Simulation summary

* AgMn2GaTe4 in I-42m, tetragonal, keeping the AgZn2GaTe4 lattice: DFT (PBEsol) total magnetic moment per atom 1.21 μB per atom
* antiperovskite Fe3PdN: DFT (PBEsol) total magnetic moment per atom 1.59 μB per atom
* Fe5Al4Si in P4/mmm, tetragonal: DFT (PBEsol) total magnetic moment per atom 0.25 μB per atom
* Nb10FeRe in I4/mmm, tetragonal: PBEsol+SOC total magnetic moment per atom 0.04 μB per atom
* MoN2F4 in P-1, at 2 GPa: rVV10 total magnetic moment per atom 0.29 μB per atom
* Pd2Co3 in I4/mmm, tetragonal: BEEF-vdW total magnetic moment per atom 1.17 μB per atom
* NiSc2SiO6 in R-3, rhombohedral: SCAN total magnetic moment per atom 0.20 μB per atom
* hexagonal FeGe, biaxial ε∥ = -1.5%, (10-10) plane: LAK total magnetic moment per atom 1.16 μB per atom; vs experiment: FeGe (P213): net moment 0.5 μB/atom (on a bulk sample)
* Zn2Co2N in P4/mmm, tetragonal: vdW-DF2 total magnetic moment per atom 0.26 μB per atom
* BaCoIrCu in Cm, monoclinic: DFT-LDA total magnetic moment per atom 0.30 μB per atom
* Pt8NiAg in P2/m, monoclinic: PBEsol+SOC total magnetic moment per atom 0.11 μB per atom
* Fe2CoNi3 in P2/m, on the lattice of Fe2CoPt3: HSE06 hybrid DFT (remark: doubtful: the cell isn't fully relaxed) total magnetic moment per atom 1.87 μB per atom
* La2CrMoO8 in C2, monoclinic, +1% uniaxial strain parallel to [001]: HSE06 hybrid DFT total magnetic moment per atom 0.17 μB per atom
* In2Ga2TiN5 in R3m, rhombohedral: rev-vdW-DF2 total magnetic moment per atom 0.07 μB per atom
* TiSTe in P-6m2, at 4.5 GPa: rVV10 total magnetic moment per atom 0.04 μB per atom
* BaFeO3 in Pm-3m, cubic, biaxial ε∥ = -0.75%, (001) plane: DFT (PBEsol) total magnetic moment per atom 0.69 μB per atom; vs experiment: unstrained BaFeO3 (cubic perovskite, Pm-3m): saturation moment per atom 0.7 μB (powder, in a saturating field, magnetisation)
* WVS2Se2 in P3m1, trigonal: PBEsol+SOC total magnetic moment per atom 0.13 μB per atom
* VH4O2Br2 in C2/m, monoclinic: rMS-RPBEl (remark: not the ground state) total magnetic moment per atom 0.33 μB per atom
* CrSiTe3 in R-3, rhombohedral, +0.8% uniaxial strain parallel to [1-100]: r2SCAN+rVV10 total magnetic moment per atom 0.60 μB per atom; vs experiment: unstrained CrSiTe3 (layered van der Waals honeycomb, R-3): saturation moment per atom 0.6 μB (single crystal, 2 K, isothermal magnetization)
* CoAuCu in P3m1, +3% biaxial strain in the (11-20) plane: HISS total magnetic moment per atom 0.67 μB per atom
* MgMnSn in P4/nmm, tetragonal: r2SCAN meta-GGA total magnetic moment per atom 0.00 μB per atom
* Pt2CoIn in P4/mmm, tetragonal: DFT (PBEsol) total magnetic moment per atom 0.46 μB per atom
* CoNi2Ga in P4/mmm, tetragonal: r2SCAN+SOC total magnetic moment per atom 0.54 μB per atom
* Mn3GaN in P-4m2, on the lattice of Mn3AgN: DFT (PBEsol) total magnetic moment per atom 0.00 μB per atom